Computed values

Compound; Symmetry; System; expt.; Theory; Remark; Result
HfZrVN3; P-3m1; P-3m1-ordered, unlike-pair fraction 0%; -; PET-MAD-S 1.6 (machine-learned potential); -; energy relative to the P3m1 order 4.316 meV/atom
zincblende gallium phosphide; -; -; band gap = 2.26 eV (zinc blende, indirect); PBE; -; calculated band gap 1.59 eV
ordered Si0.25Ge0.75C; P-43m; ε_[001] = +2%, uniaxial; -; GFN1-xTB (tight binding); -; "energy relative to the unstrained cell 3.280 meV/atom; uniaxial stress, positive in tension 4.394 GPa"
cubic perovskite yttrium orthoaluminate; -; -; "YAlO3 (Pnma): longitudinal speed of sound = 8.13 km/s (at room temperature, from the elastic moduli and density); YAlO3 (perovskite structure, Pnma): transverse speed of sound = 4.57 km/s (polycrystal)"; SevenNet-0 (machine-learned potential); -; "longitudinal speed of sound in a polycrystal 8.081 km/s; transverse speed of sound in a polycrystal 4.593 km/s; elastic Debye temperature 699.4 K"
α-germanium selenide; -; biaxial ε∥ = -2%, (100) plane; "GeSe (orthorhombic layered, Pnma): a = 4.44, b = 3.86, c = 10.81 Å (on the paper's own axes); unstrained GeSe (orthorhombic, Pnma): density = 5.52 g/cm³"; rev-vdW-DF2; -; "lattice constant a 11.14 Å; lattice constant b 3.820 Å; lattice constant c 4.284 Å; density 5.523 g/cm³; mean distance to the nearest neighbour 2.590 Å; shortest distance from Ge to its first shell of neighbours 2.590 Å"
Bi2FeAlO6; R3; -; -; TPSS; not the ground state; net magnetic moment 0.50 μB per atom
GaAl2Sb3; P3m1; biaxial ε∥ = +1.6%, (10-10) plane; -; r2SCAN+D3(BJ)-ATM+SOC; -; volume 29.5 Å³ per atom
rocksalt cadmium telluride; -; -; CdTe (cubic, F-43m): density = 5.85 g/cm³; r2SCAN; -; "density 7.061 g/cm³; mean distance to the nearest neighbour 3.045 Å; lattice constant a 6.089 Å; mean distance from the Cd site to its 6 nearest neighbours 3.045 Å"
hexagonal zinc selenide; -; -; band gap = 2.8 eV (wurtzite); PBEsol; -; calculated smallest direct gap 1.274 eV
CdZnTiSe4; I-4; +3% (001) biaxial strain, out-of-plane dimension fixed; -; PBEsol; -; "hole mass (harmonic mean over directions) 1.035 m_e; energy relative to the unstrained cell 9.222 meV/atom; mean in-plane stress, positive in tension 2.000 GPa"
AlB3N4; Imm2; -; -; LDA; -; calculated smallest direct gap 2.704 eV
SnZnS2; P4/mmm; -; -; WC; -; density of states within about 0.2 eV of the Fermi level 0.225 states/eV per atom
TiSiC2; R3m; ε_[0001] = +1.6%, uniaxial; -; PBE; -; mean electron effective mass 0.81 electron masses
boron antimonide (BSb); F-43m; -; -; PBEsol; -; calculated band gap 0.66 eV
4H diamond (C); P63/mmc; -; C (Fd-3m): volume = 5.67 Å³/atom (323 K, diffraction); GFN1-xTB (tight binding); -; volume 5.6 Å³ per atom
MgHF; F-43m; -; -; PET-MAD-S 1.6 (machine-learned potential); -; volume 9.6 Å³ per atom
manganese telluride (MnTe); P63/mmc; shear strain of +2.25% between the [0001] and [1-100] directions; unstrained MnTe (P63/mmc): band gap = 1.3 eV (approximate); rSCAN; doubtful: so small a gap may close between the k-points; calculated band gap 0.04 eV
BaSrTi2O6; Imm2; +2.4% uniaxial strain along [100]; -; PBEsol; -; volume 12.5 Å³ per atom
Hf3ZrTi2N6; P-1; biaxial ε∥ = +0.8%, (001) plane; -; r2SCAN; -; "density of states within about 0.4 eV of the Fermi level 0.366 states/eV per atom; energy relative to the unstrained cell 2.144 meV/atom; mean in-plane stress, positive in tension 3.771 GPa"
ordered Ba0.5Sr0.5RuO3; P4/mmm; -; -; WC; -; net magnetic moment 0.37 μB per atom
ordered Hf0.75Zr0.25O2; Amm2; ε_[001] = +2%, uniaxial; -; r2SCAN; -; "energy relative to the unstrained cell 3.649 meV/atom; uniaxial stress, positive in tension 5.550 GPa"
ordered Sn0.5Ge0.5Se0.25Te0.75; Cm; ε_[001] = -0.8%, uniaxial; -; r2SCAN; doubtful; hole mass (harmonic mean over directions) 0.124 m_e
tetragonal hafnia; -; -; HfO2 (P21/c): volume = 11.53 Å³/atom (diffraction); vdW-DF2; -; volume 12.0 Å³ per atom
TaOS; Cmmm; external pressure of 8 GPa; -; PBE; -; "lattice constant a 6.684 Å; lattice constant b 8.465 Å; lattice constant c 3.173 Å; density 8.474 g/cm³; mean distance to the nearest neighbour 2.166 Å; shortest distance from Ta to its first shell of neighbours 2.036 Å"